Calculated properties

Compound; Symmetry; System; Functional; Remark; Work function Φ [eV]; measured
CoNiRu₂; Pmmm, #47; (110) slab, d_slab = 8.4 Å; r²SCAN; doubtful; 5.1; -
copper (Cu); Fm3̄m, #225; (110) slab, d_slab = 5.0 Å; LDA; -; 4.5; work function = 4.48 eV (single crystal, (110) face, photoelectric yield)
GePt₂Si; Pmma, #51; (100) slab, d_slab = 9.8 Å; PBE; -; 4.8; -
BC₈; -; atomically thin sheet, dopants on mutually distant sites; PBE; doubtful; 5.5; -
L12 Co₃Nb; Pm3̄m, #221; (111) slab, d_slab = 8.3 Å; PBEsol; -; 5.0; -
calcium hexaboride (CaB₆); Pm3̄m, #221; (110) slab, d_slab = 11.7 Å; PBEsol; -; 5.1; CaB6 (Pm-3m): work function = 2.9 eV (thermionic)
α-lanthanum dicarbide; -; (001) slab, d_slab = 6.6 Å; PBE+D3; -; 4.0; -
CMoNNb; P6₃mc, #186; (112̄0) slab, d_slab = 7.3 Å; PBE; -; 3.9; -